First-principles data

Task: estimate the DFT-PBEsol result for Cd2Zn2S3Se (P3m1, #156) (remark: doubtful).
Answer: static k value 10

Q: What does DFT-PBE give for ordered Mg0.75Zn0.25O (Imm2, #44) (uniaxially strained by -2% along [100])?
A: The static k value is 10.

Task: estimate the DFT-PBE result for lithium zinc phosphide (F-43m, #216) (-2% (001) biaxial strain).
Answer: static k value 15
When unstrained LiZnP (zincblende, F-43m) is measured, the static permittivity is 9.6.

Task: estimate the DFT-PBEsol result for LiCa3MgB3N6 (R-3m, #166) (+1.2% (0001) biaxial strain).
Answer: static k value 17

Q: What does DFT-PBE give for β-cristobalite silicon(IV) oxide (I-42d, #122)?
A: The static k value is 4.
Experiment gives SiO2 (phase not stated) a static permittivity of 3.9.

Q: What does PBE+D3(BJ) give for WMoSe2Te2 (P3m1, #156) (+0.75% (0001) biaxial strain) (remark: doubtful)?
A: The static k value is 17.

Q: What does DFT-PBEsol give for Cs2HgSe2 (Pbam)?
A: The static k value is 8.

Task: estimate the DFT-PBE result for YBi2O4Cl (P4/mmm, #123) (+2.25% [001] uniaxial strain, lateral dimensions fixed).
Answer: static k value 34

Q: What does DFT-PBEsol give for calcite-type scandium orthoborate?
A: The static k value is 14.

Task: estimate the PBE+D3(BJ) result for WMoSe4 (P-6m2).
Answer: static k value 14

Q: What does DFT-PBE give for zinc-blende boron antimonide?
A: The static k value is 12.

Q: What does DFT-r2SCAN give for rosiaite (lead metaantimonate)?
A: The static k value is 16.

Q: What does DFT (LDA) give for zinc-blende ZnSe (F-43m) (remark: doubtful)?
A: The static k value is 10.
As measured, it has a static permittivity of 9.1 (clamped).

Task: estimate the DFT-PBEsol result for alpha-AlF3 (R-3c) (+2% biaxial strain in the (0001) plane).
Answer: static k value 5
As measured, unstrained AlF3 (R-3c) has a static permittivity of 6.

Task: estimate the DFT-PBEsol result for KCaCO3F (P-6m2, #187) (-2.4% (0001) biaxial strain).
Answer: static k value 7

Task: estimate the DFT-PBE result for ordered Hf0.5Zr0.5O2 (Cmmm, #65).
Answer: static k value 34
Measurements on Hf0.5Zr0.5O2 (alloy, mixed orthorhombic/tetragonal) find a static permittivity of 61 (298 K, 10 nm ALD film, oxygen-deficient (0.1 s ozone dose), 1 kHz, zero bias, small-signal capacitance).

Task: estimate the DFT-PBEsol result for Cd3Mg3S5Se (P3m1).
Answer: static k value 8

Task: estimate the DFT-PBEsol result for CsCu2Br3 (Cmcm) (at 2 GPa).
Answer: static k value 8

Q: What does DFT-PBEsol give for Mg5Zn2O7 (C2/m) (+4.5% uniaxial strain along [010], other dimensions held)?
A: The static k value is 20.

Q: What does r2SCAN+D3(BJ)-ATM give for Zn2SeS (P3m1) (+2% uniaxial strain along [11-20], other dimensions held)?
A: The static k value is 9.

Task: estimate the DFT-PBE result for KAgGeF6 (F-43m, #216) (constrained to the KAgSiF6 lattice).
Answer: static k value 6

Q: What does DFT-PBE give for ScAlN2 (P3m1) (+3% biaxial strain in the (0001) plane, other dimensions held)?
A: The static k value is 13.

Task: estimate the DFT-PBE result for 4H-carborundum (+3.6% (0001) biaxial strain).
Answer: static k value 11
In the lab, unstrained SiC (4H, P63mc) shows a static permittivity of 10.2.

Q: What does DFT-PBEsol give for rock-salt strontium monoselenide (uniaxially strained by +1.2% along [001])?
A: The static k value is 12.
As measured, unstrained SrSe (Fm-3m) has a static permittivity of 8.5.

Task: estimate the DFT-PBE result for Li3Cl2Br (P-6m2).
Answer: static k value 23

Q: What does DFT-PBE give for zinc-blende cadmium monosulfide (F-43m, #216) (remark: doubtful)?
A: The static k value is 10.
Experimentally, CdS (P63mc) has a static permittivity of 8.9 (300 K).

Task: estimate the DFT-PBEsol result for YSc2InN4 (R-3m, #166) (uniaxially strained by -3.6% along [0001]).
Answer: static k value 47

Task: estimate the DFT-PBEsol result for Na6S5O (P31m, #157) ((0001) biaxial strain, ε∥ = -1.5%, ε⊥ = 0) (remark: doubtful).
Answer: static k value 8

Q: What does DFT-PBE give for magnesium metagermanate (R-3, #148) (constrained to the MgSiO3 lattice)?
A: The static k value is 9.
Experimentally, unstrained MgGeO3 (Pbca) has a static permittivity of 6.8 (polycrystal, microwave dielectric measurement).

Task: estimate the DFT-PBE result for wurtzite GaN (P63mc) (+2% biaxial strain in the (0001) plane, other dimensions held).
Answer: static k value 12
As measured, unstrained GaN (wurtzite, P63mc) has a static permittivity of 8.9 (298 K).

Task: estimate the DFT-PBEsol result for α-PbO2-type tin(IV) oxide (Pbcn, #60) (+2% (010) biaxial strain) (remark: doubtful).
Answer: static k value 13
Measurements on unstrained SnO2 (P42/mnm) find a static permittivity of 9 (ceramic).

Task: estimate the DFT-PBEsol result for ordered In0.5Sc0.5N (P3m1, #156).
Answer: static k value 13